DFT results

HSE06 predicts that RbPbBr3 (Pnma) has a computed minimum direct energy gap of 3.76 eV. PBE0 predicts that alpha-PbF2 (Pnma) has a computed minimum direct energy gap of 6.59 eV and a D_calc of 8.20 g cm⁻³. When it is measured, the density is 8240 kg/m³ (orthorhombic, 298 K). When PbF2 (Fm-3m) is measured, the band gap is 5.84 eV (298 K, reflectance). r²SCAN+rVV10 predicts that triclinic ReNClF4 (No. 2) has a computed minimum direct energy gap of 1.03 eV. HSE06 gives rhombohedral caesium cyanide (No. 160) a computed minimum direct energy gap of 7.01 eV. r²SCAN+rVV10 predicts that LaH2I (P-3m1) has a computed minimum direct energy gap of 2.98 eV. r2SCAN gives MgV2O6 (C2/m) a computed minimum direct energy gap of 3.42 eV. HSE06 predicts that tetragonal BaMg2Ga2N4 (No. 83) has a computed minimum direct energy gap of 2.86 eV. HSE06 gives tetragonal CeCuNSe (No. 129) a computed minimum direct energy gap of 1.28 eV. HSE06 predicts that B-tantalum(V) oxide (No. 15) has a computed minimum direct energy gap of 4.92 eV. In experiments on Ta2O5 (Amm2), the band gap is 4.0 eV (powder, diffuse reflectance). r2SCAN predicts that tetragonal PaOF3 (No. 91) has a computed minimum direct energy gap of 3.89 eV. HSEsol predicts that tetragonal KCdP (No. 129) has a computed minimum direct energy gap of 1.27 eV, a D_calc of 4.04 g cm⁻³ and a formation energy ΔEcp relative to the most competing phases of -99 meV atom⁻¹. r²SCAN+rVV10 gives monoclinic Pb7Br3Cl11 (No. 6) a computed minimum direct energy gap of 3.82 eV. r2SCAN predicts that monoclinic RbKPbO3 (No. 15) has a computed minimum direct energy gap of 1.85 eV. r²SCANh gives monoclinic copper germanium sulphide (No. 9) a computed minimum direct energy gap of 1.17 eV, a D_calc of 4.48 g cm⁻³ and a formation energy ΔEcp relative to the most competing phases of -7 meV atom⁻¹. In the lab, it shows a band gap of 1.59 eV (exciton photoluminescence) and a density of 4.36 g/cm³. HSE06 predicts that tetragonal Pb2ThXeO4 (No. 123) has a computed minimum direct energy gap of 3.34 eV. HSE06 predicts that tetragonal In4GaP5 (No. 82) has a computed minimum direct energy gap of 1.57 eV. In the lab, Ga0.2In0.8P (alloy, F-43m) shows a band gap of 1.54 eV (single crystal, 300 K, direct, absorption). r²SCAN+U+rVV10 predicts that monoclinic vanadium(IV) oxybromide (No. 15) has a computed minimum direct energy gap of 1.53 eV. r2SCAN gives LiTlAlF5 (Pc) a computed minimum direct energy gap of 5.83 eV. HSE06 gives NaHF2 (R-3m) a computed minimum direct energy gap of 9.08 eV, a D_calc of 2.14 g cm⁻³ and a formation energy ΔEcp relative to the most competing phases of -34 meV atom⁻¹. When it is measured, the density is 2.14 g/cm³. r2SCAN gives triclinic Bi2Si2O7 (No. 2) (NM calculation) a computed minimum direct energy gap of 4.13 eV. r2SCAN gives orthorhombic Na2FeO3 (No. 36) a computed minimum direct energy gap of 0.90 eV. HSE06 predicts that orthorhombic Ca3AlSb3 (No. 62) has a computed minimum direct energy gap of 0.77 eV and a computed electronic band gap Eg with SOC included of 0.56 eV. When it is measured, the band gap is 0.65 eV. HSE06 predicts that cubic TlAcSe2 (No. 225) has a computed minimum direct energy gap of 2.24 eV. r²SCAN+rVV10 predicts that monoclinic mercuric bromoiodide (No. 4) has a computed minimum direct energy gap of 2.33 eV. In experiments on HgIBr (alloy, Cmc21), the band gap is 2.7 eV (approximate absorption edge from UV-vis diffuse reflectance). HSE06 gives trigonal RbNaBeF4 (No. 156) a computed minimum direct energy gap of 8.71 eV. HSE06 gives orthorhombic cesium tetrafluoroaurate(III) (No. 71) a computed minimum direct energy gap of 5.01 eV, a D_calc of 5.48 g cm⁻³ and a formation energy ΔEcp relative to the most competing phases of 15 meV atom⁻¹. HSE06 gives cubic manganese(II) molybdate (No. 216) a computed minimum direct energy gap of 4.26 eV. HSE06 predicts that orthorhombic PdPtS2 (No. 53) has a computed minimum direct energy gap of 1.26 eV. HSE06 gives monoclinic BiHgSe2Br (No. 12) a computed minimum direct energy gap of 1.23 eV. HSE06 gives tetragonal Cu4SiS4 (No. 121) a computed minimum direct energy gap of 2.39 eV and a D_calc of 4.33 g cm⁻³. r2SCAN predicts that monoclinic RbCu3O2 (No. 15) has a computed minimum direct energy gap of 1.58 eV. r²SCANh predicts that tetragonal Ra2LaTaO6 (No. 87) has a computed minimum direct energy gap of 4.91 eV, a D_calc of 8.65 g cm⁻³ and a formation energy ΔEcp relative to the most competing phases of -46 meV atom⁻¹.